Simulation summary

crystal & symmetry & method & cell volume per atom [Å3/atom] & measured \\
\hline
Ag2ZnSiS4 & I-42m & r2SCAN & 20.8 & - \\
Y$_{4}$TlS$_{2}$ & Cmcm & r2SCAN & 25.1 & - \\
rock-salt YBi & Fm-3m & r2SCAN+rVV10 & 31.1 & - \\
MgSi$_{16}$O$_{32}$ & P2/m & r2SCAN & 16.9 & - \\
TaIBr4 & Pmmn & HSEsol & 42.2 & - \\
YAuSb & P6$_{3}$/mmc & r2SCAN & 24.6 & - \\
V$_{3}$SCl$_{7}$ & P3m1 & r2SCAN+rVV10 & 21.3 & - \\
MnAl$_{2}$Si & P4$_{2}$/mnm & r2SCAN & 15.1 & - \\
AgTi$_{3}$Se$_{6}$ & R$\bar{3}$ & r2SCAN & 22.3 & - \\
RhSbAs & P21/c & r2SCAN+rVV10 & 19.6 & - \\
Co$_{7}$Ir & P$\bar{6}$m2 & r2SCAN & 11.2 & - \\
MgFeSn$_{2}$O$_{6}$ & P1 & r2SCAN+U & 11.5 & - \\
Sc$_{3}$ReO & C2/m & r2SCAN & 16.2 & - \\
antiperovskite Ni$_{3}$CuN & - & r2SCAN & 10.1 & - \\
BaIn$_{2}$Sb$_{4}$ & Pnma & r2SCAN & 33.4 & - \\
barium nitridoborate & P2$_{1}$2$_{1}$2$_{1}$ & HSE06 & 19.3 & volume = 19.25 Å³/atom (diffraction) \\
NbRu$_{6}$Al$_{5}$ & Immm & r2SCAN & 13.7 & - \\
Mg6MnS8 & Fm-3m & r2SCAN & 18.3 & - \\
Sc$_{4}$C & P$\bar{3}$m1 & r2SCAN & 21.0 & - \\
Ca2Si2AsP3 & C2 & r2SCAN & 22.3 & - \\
ordered Hf$_{0.25}$Ti$_{0.75}$SnO$_{3}$ & I4mm & HSE06 & 13.7 & - \\
rhombohedral antimony telluride & R$\bar{3}$m & optB86b-vdW & 32.6 & volume = 31.24 Å³/atom (diffraction) \\
Y2RhSi2 & C2/m & r2SCAN & 19.6 & - \\
Nd$_{4}$Pd$_{3}$Ga & Pmm2 & r2SCAN & 24.8 & - \\
ZrNb$_{2}$O$_{7}$ & Pa$\bar{3}$ & HSE06 & 19.6 & - \\
HfRhGa & Pnma & r2SCAN+rVV10 & 16.5 & - \\
AuBi$_{2}$ & Pa$\bar{3}$ & r2SCAN+rVV10 & 27.8 & - \\
NbMo$_{3}$ & Fm$\bar{3}$m & r2SCAN+rVV10 & 16.0 & - \\
RuZn$_{6}$ & Pm$\bar{3}$ & r2SCAN & 15.5 & - \\
Mg$_{2}$ZnN$_{2}$ & I4/mmm & r2SCAN & 11.9 & - \\
Ag$_{2}$BeSnS$_{4}$ & I$\bar{4}$2m & r2SCAN+rVV10 & 20.8 & - \\
Sc$_{3}$Ir$_{2}$ & P$\bar{3}$m1 & r2SCAN+rVV10 & 19.3 & - \\